DFT results

Crystal, Symmetry, Case, Method, Remark, Volume [Å³/atom], experimental value
Ta2Co, "I4/mcm, tetragonal", +2% biaxial strain in the (110) plane, EAM (force field), -, 16.1, unstrained Ta2Co (I4/mcm): volume = 15.49 Å³/atom (diffraction)
(pentafluorophenyl)silver(I), "Cmcm, orthorhombic", -, HSE06+D3, -, 13.4, "volume = 13.15 Å³/atom (173 K, diffraction)"
Au2InSn, "P4/mmm, tetragonal", -, DFT (PBEsol), -, 20.7, -
CsRbCa2P2, P4mm, -, HSE06 hybrid DFT, -, 34.1, -
MgHf3N4, "I4/mmm, tetragonal", +2.25% uniaxial strain along [001], mBEEF, -, 11.2, -
LiHf2N3, P-3m1, -, BEEF-vdW, -, 11.6, -
ordered In0.75Ga0.25Te0.75Se0.25, "Cm, monoclinic", +1.5% uniaxial strain along [010], r2SCAN meta-GGA, -, 28.1, -
Ba2PtCuSb2, "P-6m2, hexagonal", -, DFT (PBEsol), -, 28.5, -
HfPdCu, "I4mm, tetragonal", -1% biaxial strain in the (110) plane, r2SCAN meta-GGA, -, 15.7, -
iron monoaluminide, "Pnma, orthorhombic", -, r2SCAN meta-GGA, doubtful, 12.8, FeAl (Pm-3m): volume = 12.32 Å³/atom (diffraction)
Sc2Ti2O7, Fd-3m, at 8 GPa, PET-MAD-S 1.6 (machine-learned potential), -, 10.3, -
palladium monotelluride, "Fm-3m, cubic", +1.5% biaxial strain in the (001) plane, DFT (PBEsol), -, 21.3, unstrained PdTe (P63/mmc): volume = 21.17 Å³/atom (diffraction)
Ta2Sn, "P63/mmc, hexagonal", -, DFT (PBEsol), -, 18.5, -
CsCl-type SrTe, Pm-3m, at 1 GPa, HSE06 hybrid DFT, -, 32.8, -
Ni7PtSn8, "P-3m1, trigonal", -0.75% uniaxial strain along [1-100], r2SCAN meta-GGA, -, 17.4, -
Ag4CuAuNb2Te8, "I-4m2, tetragonal", at 4.5 GPa, DFT (PBEsol), -, 26.0, -